Simulation summary

Sc2InS (space group R-3m) (+1.5% uniaxial strain along [1-100]) was studied in HSE06, where its volume equals 20.9 Å³ per atom. Hf4Ru3Zn (space group P4/mmm) (under an applied pressure of 2 GPa) was studied in r²SCAN+SOC, where its volume equals 16.9 Å³ per atom. Sc4RuNi (space group I422) (under an applied pressure of 4 GPa) was studied in PET-OMat-S (machine-learned potential), where its volume equals 18.7 Å³ per atom. Within PET-OMat-S (machine-learned potential), VTl2F4 (space group I4/mmm) (-2% biaxial strain in the (110) plane) is found to have a volume of 17.9 Å³ per atom. C10H10F4N2Pt (space group C2/m) was studied in HSE06+D3(BJ), where its volume equals 9.7 Å³ per atom. Within r²SCAN+D3(BJ), C10H10Br4N2Pt (space group C2/m) is found to have a volume of 12.5 Å³ per atom. Within r2SCAN, AgCdAlTe3 (space group Cm) (biaxially strained by +1.6% in the (001) plane) is found to have a volume of 32.7 Å³ per atom. Within r²SCAN+rVV10, La2Co2Ge (space group R-3m) is found to have a volume of 23.8 Å³ per atom. Ba3Y4O9 (space group R3) (biaxially strained by +1.2% in the (0001) plane) was studied in PBEsol, where its volume equals 17.0 Å³ per atom. Within PET-OMat-S (machine-learned potential), wurtz-stannite Cu2CdSiS4 (under an applied pressure of 5 GPa) is found to have a volume of 18.4 Å³ per atom. Measurements on Cu2CdSiS4 (Pmn21) at ambient pressure find a volume of 19.24 Å³/atom (diffraction). Within PBEsol, La4RhAu2In (space group R-3m) is found to have a volume of 25.6 Å³ per atom. Within PBEsol, BaSn (space group P63/mmc) is found to have a volume of 41.6 Å³ per atom. Measurements on BaSn (Cmcm) find a volume of 38.53 Å³/atom (diffraction).